Simulation summary

* cubic MgAuSb(110) in No. 216, t_film = 11.4 Å: r²SCAN average nearest-neighbor distance ⟨dNN⟩ 2.743 angstrom, film thickness (nucleus to nucleus) 9.563 angstrom, minimum nearest-neighbour distance 2.619 angstrom
* tetragonal RuAl2(001) in No. 139, t_film = 4.2 Å: AM05 computed electronic band gap 0.00 eV; vs experiment: bulk RuAl2 (Fddd): band gap = 0.3 eV (polycrystal, 95% dense, Arrhenius fit of resistivity above 500 K)
* trigonal CsKRhF6 in No. 156: r²SCAN maximum atom-resolved spin moment 0.749 μ_B
* Pb3CdSn2Se6 in P1: r²SCAN computed largest gap near EF 0.619 eV, computed HOMO-LUMO gap 0.619 eV
* cubic LaCu4In in No. 216: PET-OMat-S (machine-learned potential) GH 34.83 GPa, polycrystalline Young's modulus (Hill) 91.80 GPa, C11 117.4 GPa, C12 67.25 GPa, C44 43.40 GPa, ν (Hill average) 0.318
* full-Heusler MnFe2Si, Ag_Mn, 1 of 8 replaced: HLE17 near-Fermi-level density of states (DOS, window half-width ≈ 0.4 eV) 0.979 states/eV per atom, DOS spin polarization near EF -54.11 %, cell spin magnetic moment 52.47 μ_B, maximum atom-resolved spin moment 3.080 μ_B
* monoclinic TlZnCl3 in No. 9, V_Cl (q = 0) (site 1 of 3), 30-site supercell: HSEsol computed largest gap near EF 2.440 eV, computed HOMO-LUMO gap 1.550 eV, cell spin magnetic moment 1 μ_B, maximum atom-resolved spin moment 0.232 μ_B
* monoclinic Ba4In2O in No. 11: PBEsol near-Fermi-level density of states (DOS, window half-width ≈ 0.4 eV) 0.803 states/eV per atom
* Pd2AgGa, (110) film, about 8 Å thick: HSE06 (remark: doubtful) work function φ 4.56 eV
* MgTe2 in Pnnm, (010) surface, 14.1 Å film: HSE06 computed minimum direct band gap 1.456 eV
* tetragonal Zr4PtAg(110) in No. 123, t_film = 9.4 Å: r2SCAN+SOC (remark: doubtful: it includes the strain energy of another functional's geometry) surface formation energy 1.80 J m-2
* spinel Lu2FeS4: vdW-DF-C09 near-Fermi-level density of states (DOS, window half-width ≈ 0.4 eV) 0.489 states/eV per atom, DOS spin polarization near EF -97.66 %, maximum atom-resolved spin moment 3.364 μ_B
* trigonal ScMo3Fe8 in No. 156: PBEsol (remark: doubtful) near-Fermi-level density of states (DOS, window half-width ≈ 0.4 eV) 1.283 states/eV per atom, DOS spin polarization near EF 1.80 %, maximum atom-resolved spin moment 1.156 μ_B
* tetragonal RuPtAl2 in No. 123, Au_Pt, 1 of 8 replaced: HSE06 ΔE_sub 2.09 eV
* Y2GaTe in C2/c, Al substituting for Ga, 1 in 10: r2SCAN+SOC (remark: doubtful: it includes the strain energy of another functional's geometry) ΔE_sub 0.49 eV
* tetragonal Sr2NiTeO6 in No. 87, V_Sr (q = 0), 30-site supercell: r²SCAN (remark: not the ground state; doubtful: the moment doesn't fit the electron count, so bands are partly filled on this k-mesh) cell spin magnetic moment 7.867 μ_B, maximum atom-resolved spin moment 1.846 μ_B